First-principles data

Q: What does HSE06 hybrid DFT give for CsAgPo [P4/nmm] (+1% biaxial strain in the (001) plane)?
A: The a-axis length is 5.247 Å, the c is 8.551 Å, the crystal density is 6.344 g cm⁻³, the average nearest-neighbor distance is 3.308 Å, the shortest bond length from Ag to its first coordination sphere is 3.051 Å and the longest Ag–neighbour distance in the first coordination sphere is 3.051 Å.

Q: What does r2SCAN meta-GGA give for InAl$_2$GaAsBi$_3$ [Pm, monoclinic] (under an applied pressure of 1 GPa)?
A: The a-axis length is 7.649 Å, the b is 4.400 Å, the c is 7.677 Å, the crystal density is 6.407 g cm⁻³, the average nearest-neighbor distance is 2.622 Å and the shortest bond length from As to its first coordination sphere is 2.512 Å.

Task: estimate the rVV10 result for Cu$_2$SiO$_3$ [Cmc2$_1$, orthorhombic] (ε$_{biax}$ = -0.8% in the (100) plane).
Answer: a-axis length 9.479 Å, b 6.348 Å, c 5.278 Å, crystal density 4.249 g cm⁻³, average nearest-neighbor distance 1.722 Å and shortest bond length from Cu to its first coordination sphere 1.887 Å

Q: What does r2SCAN meta-GGA give for KTlCu$_4$Nb$_2$S$_8$ [Pm, monoclinic] (ε$_{biax}$ = -1% in the (100) plane)?
A: The a-axis length is 5.523 Å, the b is 7.354 Å, the c is 9.457 Å, the crystal density is 4.216 g cm⁻³, the average nearest-neighbor distance is 2.426 Å and the shortest bond length from Nb to its first coordination sphere is 2.282 Å.

Task: estimate the r2SCAN meta-GGA result for Ca$_2$CuN$_2$ [I4/mmm, tetragonal].
Answer: a-axis length 3.531 Å, c 12.28 Å, crystal density 3.724 g cm⁻³ and average nearest-neighbor distance 2.047 Å

Task: estimate the r2SCAN meta-GGA result for KTlAu$_2$Te$_2$ [C2/m, monoclinic].
Answer: a-axis length 8.133 Å, b 4.713 Å, c 9.661 Å, crystal density 8.006 g cm⁻³, average nearest-neighbor distance 3.009 Å and K–neighbour distance averaged over the 12 closest atoms 3.673 Å

Task: estimate the HSE06 hybrid DFT result for stannite-type copper zinc germanium sulfide (ε$_{biax}$ = -1% in the (001) plane).
Answer: a-axis length 5.254 Å, c 10.86 Å, crystal density 4.358 g cm⁻³, average nearest-neighbor distance 2.270 Å, shortest bond length from S to its first coordination sphere 2.239 Å and longest S–neighbour distance in the first coordination sphere 2.356 Å
In the lab, unstrained Cu2ZnGeS4 (stannite, I-42m) shows a = 5.342, c = 10.513 Å (300 K) and a density of 4.354 g/cm³ (300 K, X-ray).

Q: What does r2SCAN meta-GGA give for Pd2AuZn6 [P-62m]?
A: The a-axis length is 7.387 Å, the c is 2.798 Å, the crystal density is 10.07 g cm⁻³ and the average nearest-neighbor distance is 2.625 Å.

Q: What does DFT (PBEsol) give for nickel oxide (NiO) [R$\bar{3}$m, rhombohedral] (-0.75% [11$\bar{2}$0] uniaxial strain)?
A: The a-axis length is 2.922 Å, the c is 7.113 Å, the crystal density is 7.109 g cm⁻³, the average nearest-neighbor distance is 2.057 Å, the shortest bond length from Ni to its first coordination sphere is 2.057 Å and the longest Ni–neighbour distance in the first coordination sphere is 2.062 Å.
Experiment gives unstrained NiO (NaCl type, rhombohedrally distorted, R-3m) a = 4.18 Å. Experiment gives unstrained NiO (trigonal, R-3m) a density of 6.79 g/cm³ (296 K, X-ray density).

Q: What does r2SCAN meta-GGA give for vanadium monoxide (VO) [R$\bar{3}$m, rhombohedral]?
A: The a-axis length is 2.648 Å, the c is 8.657 Å, the crystal density is 6.344 g cm⁻³ and the average nearest-neighbor distance is 2.102 Å.
Measurements on VO (Fm-3m) find a density of 5.758 g/cm³.

Q: What does r2SCAN meta-GGA give for lithium peroxide (LiO) [C2/m, monoclinic]?
A: The a-axis length is 5.629 Å, the b is 3.475 Å, the c is 3.885 Å, the crystal density is 2.170 g cm⁻³, the average nearest-neighbor distance is 1.730 Å and the conventional unit-cell parameter β is 112.5 °.
Measurements on LiO (P63/mmc) find a density of 2.297 g/cm³.

Task: estimate the rev-vdW-DF2 result for 3R-tungsten disulfide (ε$_{biax}$ = -1.2% in the (0001) plane).
Answer: a-axis length 3.136 Å, c 18.67 Å, crystal density 7.769 g cm⁻³, average nearest-neighbor distance 2.410 Å, shortest bond length from W to its first coordination sphere 2.409 Å and longest W–neighbour distance in the first coordination sphere 2.410 Å
Experimentally, unstrained WS2 (3R, R3m) has a density of 7.73 g/cm³. Experimentally, unstrained WS2 (rhombohedral, R3m) has a = 3.162, c = 18.5 Å.

Q: What does r2SCAN meta-GGA give for cubic antiperovskite Ba$_3$SnO?
A: The a-axis length is 5.465 Å, the crystal density is 5.563 g cm⁻³, the average nearest-neighbor distance is 2.959 Å and the Ba–neighbour distance averaged over the 2 closest atoms is 2.732 Å.
In the lab, it shows a = 5.444 Å (single crystal, 295 K, single-crystal XRD).

Q: What does r2SCAN meta-GGA give for Ag$_8$Al [I4/mmm, tetragonal] (ε$_{biax}$ = +1.5% in the (110) plane)?
A: The a-axis length is 8.615 Å, the c is 4.164 Å, the crystal density is 9.568 g cm⁻³, the average nearest-neighbor distance is 2.836 Å, the shortest bond length from Al to its first coordination sphere is 2.845 Å and the longest Al–neighbour distance in the first coordination sphere is 2.916 Å.

Q: What does DFT (PBEsol) give for InGaBP$_3$ [P3m1, trigonal] (-1% [0001] uniaxial strain)?
A: The a-axis length is 3.735 Å, the c is 9.275 Å, the crystal density is 4.271 g cm⁻³, the average nearest-neighbor distance is 2.192 Å, the shortest bond length from B to its first coordination sphere is 1.931 Å and the longest B–neighbour distance in the first coordination sphere is 1.931 Å.

Task: estimate the r2SCAN meta-GGA result for Ta$_2$Si$_3$C$_4$Ge [I$\bar{4}$m2, tetragonal].
Answer: a-axis length 3.307 Å, c 24.96 Å, crystal density 6.898 g cm⁻³, average nearest-neighbor distance 2.000 Å, shortest bond length from Ta to its first coordination sphere 2.086 Å and longest Ta–neighbour distance in the first coordination sphere 2.090 Å

Task: estimate the DFT (PBEsol) result for Ba$_2$SrTeO$_6$ [R$\bar{3}$, rhombohedral].
Answer: a-axis length 6.103 Å, c 14.62 Å, crystal density 6.190 g cm⁻³ and average nearest-neighbor distance 2.144 Å

Q: What does r²SCAN+D3(BJ) give for TiSnPtSe$_6$ [P3m1, trigonal]?
A: The a-axis length is 3.704 Å, the c is 17.61 Å, the crystal density is 6.628 g cm⁻³ and the average nearest-neighbor distance is 2.590 Å.

Task: estimate the HSE06 hybrid DFT result for Na3SbS4 [I-43m].
Answer: a-axis length 7.200 Å, crystal density 2.838 g cm⁻³ and average nearest-neighbor distance 2.566 Å
Experiment gives Na3SbS4 (I-43m) a = 7.191 Å (powder XRD).

Q: What does r²SCAN+D3(BJ) give for Hf$_5$S$_3$Se$_5$Te$_2$ [P3m1, trigonal]?
A: The a-axis length is 3.750 Å, the c is 31.24 Å, the crystal density is 7.151 g cm⁻³, the average nearest-neighbor distance is 2.653 Å, the shortest bond length from Te to its first coordination sphere is 2.864 Å and the longest Te–neighbour distance in the first coordination sphere is 2.865 Å.

Q: What does HSE06 hybrid DFT give for tetragonal copper(I) tetraiodomercurate(II) (+3% [001] uniaxial strain)?
A: The a-axis length is 6.117 Å, the c is 12.99 Å, the crystal density is 5.704 g cm⁻³, the average nearest-neighbor distance is 2.674 Å, the shortest bond length from I to its first coordination sphere is 2.646 Å and the longest I–neighbour distance in the first coordination sphere is 2.841 Å.
Experimentally, unstrained Cu2HgI4 (I-42m) has a = 6.07, c = 12.15 Å (powder). Experimentally, unstrained Cu2HgI4 (tetragonal (red), I-42m) has a density of 6.116 g/cm³.

Task: estimate the HSE06 hybrid DFT result for germanium disulfide (GeS$_2$) [P3$_1$21, trigonal] (ε$_{biax}$ = +0.75% in the (0001) plane).
Answer: a-axis length 5.958 Å, c 6.995 Å, crystal density 3.168 g cm⁻³, average nearest-neighbor distance 2.228 Å, shortest bond length from Ge to its first coordination sphere 2.228 Å and longest Ge–neighbour distance in the first coordination sphere 2.242 Å
As measured, unstrained GeS2 (orthorhombic, Fdd2) has a density of 2.94 g/cm³ (single crystal).

Q: What does rVV10 give for TiSn$_3$S$_3$Se$_5$ [P3m1, trigonal] (+0.8% [1$\bar{1}$00] uniaxial strain)?
A: The a-axis length is 3.809 Å, the c is 23.89 Å, the crystal density is 4.976 g cm⁻³, the average nearest-neighbor distance is 2.643 Å, the shortest bond length from S to its first coordination sphere is 2.440 Å and the longest S–neighbour distance in the first coordination sphere is 2.657 Å.

Task: estimate the r2SCAN meta-GGA result for zirconium disilicide (ZrSi$_2$) [Cmcm, orthorhombic].
Answer: a-axis length 3.690 Å, b 14.86 Å, c 3.665 Å, crystal density 4.871 g cm⁻³, average nearest-neighbor distance 2.571 Å and shortest interatomic distance involving Zr 2.722 Å
When it is measured, a = 3.697, b = 14.74, c = 3.666 Å (powder, Debye-Scherrer X-ray diffraction, on the paper's own axes) and the density is 4880 kg/m³ (orthorhombic).

Q: What does r2SCAN meta-GGA give for AgIrS$_2$ [R$\bar{3}$m, rhombohedral]?
A: The a-axis length is 3.571 Å, the c is 21.30 Å, the crystal density is 7.711 g cm⁻³ and the average nearest-neighbor distance is 2.373 Å.

Q: What does r2SCAN meta-GGA give for InGa$_3$As$_2$Sb$_2$ [R3m, rhombohedral] (ε$_{biax}$ = +1.5% in the (11$\bar{2}$0) plane)?
A: The a-axis length is 4.287 Å, the c is 42.52 Å, the crystal density is 5.345 g cm⁻³, the average nearest-neighbor distance is 2.571 Å, the shortest bond length from As to its first coordination sphere is 2.476 Å and the longest As–neighbour distance in the first coordination sphere is 2.594 Å.

Task: estimate the DFT (PBEsol) result for CeFe2P2 [#139] (remark: doubtful).
Answer: a-axis length 3.779 Å, c 9.929 Å, average nearest-neighbor distance 2.348 Å and Fe–neighbour distance averaged over the 4 closest atoms 2.182 Å

Q: What does rVV10 give for nickel gallium sulfide (NiGa$_2$S$_4$) [C2/m, monoclinic] (-1.5% [010] uniaxial strain)?
A: The a-axis length is 6.387 Å, the b is 3.616 Å, the c is 12.10 Å, the crystal density is 3.879 g cm⁻³, the average nearest-neighbor distance is 2.303 Å and the shortest bond length from S to its first coordination sphere is 2.247 Å.

Q: What does HSE06 hybrid DFT give for GaPO$_2$S$_2$ [P1, triclinic]?
A: The a-axis length is 5.163 Å, the b is 5.395 Å, the c is 5.452 Å, the crystal density is 2.780 g cm⁻³ and the average nearest-neighbor distance is 1.753 Å.

Task: estimate the HSE06 hybrid DFT result for GaAl$_3$AsSb$_3$ [Amm2, orthorhombic] (under an applied pressure of 1 GPa).
Answer: a-axis length 4.258 Å, b 8.511 Å, c 12.02 Å, crystal density 4.505 g cm⁻³, average nearest-neighbor distance 2.561 Å and shortest bond length from Sb to its first coordination sphere 2.611 Å

Task: estimate the r2SCAN meta-GGA result for RuAgCu$_2$ [Pmm2, orthorhombic].
Answer: a-axis length 2.553 Å, b 4.538 Å, c 4.700 Å, crystal density 10.25 g cm⁻³ and average nearest-neighbor distance 2.553 Å

Q: What does r2SCAN meta-GGA give for NbSi2 [Cmcm] (+2.4% biaxial strain in the (001) plane)?
A: The a-axis length is 3.626 Å, the b is 14.60 Å, the c is 3.519 Å, the crystal density is 5.313 g cm⁻³, the average nearest-neighbor distance is 2.533 Å and the shortest bond length from Nb to its first coordination sphere is 2.653 Å.
Experiment gives unstrained NbSi2 (hexagonal, P6222) a density of 5.69 g/cm³ (from X-rays).